Calculated properties

brownmillerite barium indate, ε_[100] = +2.4%, uniaxial; B3LYP; calculated band gap Eg: 2.44 eV; vs experiment: Ba2In2O5 (Ima2): optical gap = 2.94 eV (at an unstated temperature, by diffuse reflectance spectroscopy, on a polycrystal)
LaRuAs2 [R-3m]; PBEsol; calculated band gap Eg: 0.00 eV
Cd2Si2PSbAs2 [C2], +2% strain along the [010] axis, no transverse cell relaxation; r2SCAN0; calculated band gap Eg: 2.06 eV
In4BiSb3 [P-43m], ε_[001] = +1.6%, uniaxial; CAM-B3LYP; calculated band gap Eg: 1.60 eV
MgAgAl4 [C2/m], biaxially strained by +1.6% in the (001) plane; HSE06; calculated band gap Eg: 0.00 eV
PdCu4 [I4/m]; HSE12s; calculated band gap Eg: 0.00 eV
CdMgSSe [Cm]; optB88-vdW; calculated band gap Eg: 1.60 eV
LaRhCo2 [R-3m]; HSE06; calculated band gap Eg: 0.00 eV
CsInCl2 [R-3m]; PBEsol; calculated band gap Eg: 2.58 eV
BaSrTeBr2 [P2/m]; HSE06+D3(BJ); calculated band gap Eg: 3.33 eV
HfTaTi2N4 [Pmm2], constrained to the HfZrTi2N4 lattice; PBEsol; calculated band gap Eg: 0.00 eV
SrSbO2Cl [Cmcm]; HSE06; calculated band gap Eg: 4.21 eV
Pb2CdSnTe4 [R3m]; HSE06; calculated band gap Eg: 0.53 eV
Na4BaSb2 [R-3m]; DD-RSH-CAM; calculated band gap Eg: 1.28 eV
MgHF [I212121]; PBEsol; calculated band gap Eg: 4.99 eV
InGaSTe2 [Cc], biaxially strained by -1.5% in the (001) plane; PBEsol; calculated band gap Eg: 1.10 eV
Fe2CoGe [C2/m]; HSE06; calculated band gap Eg: 0.00 eV
MgTiZn [P4/nmm], constrained to the MgHfZn lattice; HISS+SOC; calculated band gap Eg: 0.00 eV
stannite Cu2HgSnS4, biaxially strained by +0.75% in the (001) plane; r2SCAN; calculated band gap Eg: 0.00 eV; vs experiment: unstrained Cu2HgSnS4 (I-42m): band gap = 0.83 eV (powder, UV/Vis/NIR diffuse reflectance)
BaAgAuSe2 [Cmme]; r2SCAN+SOC; calculated band gap Eg: 0.98 eV
AgAlS2 [R-3m], -2.4% uniaxial strain along [1-100]; HSE06; calculated band gap Eg: 2.56 eV; vs experiment: unstrained AgAlS2 (I-42d): band gap = 3.13 eV (single crystal, room-temperature gap)
ZrNi2As2 [P-3m1]; HSE06; calculated band gap Eg: 0.00 eV
ordered Sr0.2Ca0.8O [C2/m], biaxially strained by +1.6% in the (001) plane; HISS; calculated band gap Eg: 5.92 eV
Cs2AsCl5 [I4mm]; HSE06; calculated band gap Eg: 4.16 eV
Mg2CaBN3 [P63/mmc]; LAK (remark: doubtful: the gap is so narrow that the bands may be crossed or inverted); calculated band gap Eg: 0.14 eV
VWS2Se2 [Cm]; optB88-vdW; calculated band gap Eg: 0.00 eV
Al2Te5 [Cc], constrained to the In2Te5 lattice; LDA; calculated band gap Eg: 0.83 eV
Cs2MgC2O6 [R-3m]; HSE06; calculated band gap Eg: 4.81 eV
ordered Ga0.8Al0.2Sb [Imm2], strained +6.75% in shear between [001] and [010]; B3PW91; calculated band gap Eg: 0.74 eV; vs experiment: Ga0.8Al0.2Sb (alloy, F-43m): band gap = 0.94 eV (300 K, cast ingot, p-type 8.6e17 to 2.8e18 cm-3, optical)
zincblende magnesium selenide, biaxially strained by +1.5% in the (001) plane; r2SCAN; calculated band gap Eg: 3.23 eV; vs experiment: unstrained MgSe (zinc blende, F-43m): band gap = 4.05 eV (300 K)
TeS2 [R-3m]; vdW-DF-cx; calculated band gap Eg: 0.28 eV
Mg2PtSn [P4/mmm]; r2SCAN; calculated band gap Eg: 0.00 eV